First-principles data

orthorhombic Nb3Ti2B6 (Cmmm) | r2SCAN meta-GGA | average volume per atom 10.5 Å^3/atom
monoclinic YScO4 (Cm) | r2SCAN meta-GGA | average volume per atom 11.7 Å^3/atom
hexagonal Al3IrTi2 (P6_3/mmc) | r2SCAN meta-GGA | average volume per atom 15.5 Å^3/atom
monoclinic calcium tellurite (CaTeO3) (P2_1) | r2SCAN meta-GGA | average volume per atom 17.2 Å^3/atom; vs experimental value: volume 17.48 Å³/atom (diffraction)
rhombohedral Mo2MgLa4O12 (R-3) | HSE06 hybrid DFT | average volume per atom 12.5 Å^3/atom
orthorhombic Zn5Rh3 (Cmmm) | r2SCAN meta-GGA | average volume per atom 13.4 Å^3/atom
Si2BP (I-42d) | r2SCAN+rVV10 | average volume per atom 15.1 Å^3/atom
monoclinic PbNi2Si (P2_1/c), spin-restricted | r2SCAN meta-GGA | average volume per atom 15.2 Å^3/atom